Calculated properties

With r2SCAN+rVV10, we obtain for praseodymium oxybromide (#129) a mean atomic volume of 20.7 Å3/atom. Measurements on PrOBr (P4/nmm) find a volume of 20.59 Å³/atom (293 K, diffraction).

Calculations on CuSb2 (#205) with GGA-PBEsol yield a mean atomic volume of 21.6 Å3/atom.

With r²SCAN, we obtain for rubidium hexafluorostannate (#164) a mean atomic volume of 16.8 Å3/atom.

Calculations on YHBr (#166) with r2SCAN+rVV10 yield a mean atomic volume of 20.1 Å3/atom.

With GGA-PBE, we obtain for In2LiNa (#216) a mean atomic volume of 23.3 Å3/atom.

Calculations on Pd3K2Te4 (#69) with r2SCAN+rVV10 yield a mean atomic volume of 29.2 Å3/atom.

Calculations on PtBr2F (#71) with r2SCAN+rVV10 yield a mean atomic volume of 22.1 Å3/atom.

With r2SCAN+rVV10, we obtain for MgBaPBr (#156) a mean atomic volume of 30.8 Å3/atom.